First-principles data

GFN1-xTB (tight binding) gives trigonal In9Al2GaN12 (#157) a mean atomic volume of 16.1 A^3/atom.
DFT-LDA gives monoclinic ordered Zr0.5Ti0.5Se2 (#10) a mean atomic volume of 21.9 A^3/atom. Experimentally, Zr0.5Ti0.5Se2 (P2/m) has a volume of 23.13 Å³/atom (diffraction).
DFT (r2SCAN) gives a neutral Sb-site vacancy (VSb) in rhombohedral ordered Li3Sb0.5As0.5 (#166) (32-atom cell, from the pure elements) (remark: doubtful: it includes the strain energy of another functional's geometry) an energy of formation of 4.02 eV.
PBE+D3(BJ) predicts that a sheet of W2Se3Te (Pmc21) (2 layers) (remark: doubtful) has an ionization potential of 5.14 eV.
DFT (PBE) gives the (010) surface of Ba2BiTaO6 (C2/m) (9.1 Å film) a computed min. direct gap of 1.040 eV. When Ba2BiTaO6 (R-3) is measured, the band gap is 3.2 eV (film, 40 nm, optical absorption).
DFT (PBEsol) gives a neutral C-site vacancy (VC) (next to 1 Hf and 5 Zr) in tetragonal ordered Hf0.5Zr0.5C (#129) (32-atom cell) a DOS within ~0.4 eV of E_F of 0.206 states/eV per atom.
PBE+D3(BJ) predicts that Ta substituting for Nb in NbMoS4 (P-6m2) (1 in 4) has a cell length a of 3.227 Å, a lattice constant c of 11.98 Å, a ⟨d_NN⟩ (dopant site, 6-fold coordination) of 2.446 Å and a per-atom volume change ΔV/V_0 of 0.164 %.
DFT-LDA predicts that trigonal Ga2AlAsSb2 (#156) (remark: doubtful: it includes the strain energy of another functional's geometry) has an E_form of -0.16 eV/atom.
SevenNet-0 (machine-learned potential) predicts that Zn at the Al position (ZnAl) (site 1 of 2) in monoclinic Al2TaNbO8 (#8) (1 in 6) has an energy of substitution of 5.48 eV.
DFT-LDA gives orthorhombic CoCrS2Br2 (#25) (remark: doubtful) a DOS within ~0.2 eV of E_F of 0.276 states/eV per atom and a near-E_F spin polarization of 15.91 %.
DFT (PBE) gives a neutral Si vacancy in ZrSiC2 (R3m) (28-atom cell) (remark: doubtful: the moment doesn't fit the electron count, so bands are partly filled on this k-mesh) a computed largest spacing between adjacent energy levels near the Fermi level of 0.440 eV and a computed energy gap between occupied and unoccupied states of 0.000 eV.
DFT (PBE) predicts that the (0 0 1) surface of diamond-cubic germanium (7.2 Å film, hydrogen-capped) has a computed bandgap energy of 1.36 eV.
DFT (r2SCAN) gives a 2D sheet of monoclinic Hf2SSe2Te (#6) (3 layers) (remark: doubtful) a work function of 4.98 eV.
rev-vdW-DF2 predicts that rutile-type iridium(IV) oxide has a DOS within ~0.4 eV of E_F of 0.470 states/eV per atom.
DFT (r2SCAN) predicts that the (1 1 0) surface of rock-salt lithium chloride (10.7 Å film) has an electron affinity of 1.09 eV.
HSE06@PBE gives the (100) surface of In2AlAs3 (I-4m2) (8.4 Å film) a computed bandgap energy of 1.65 eV.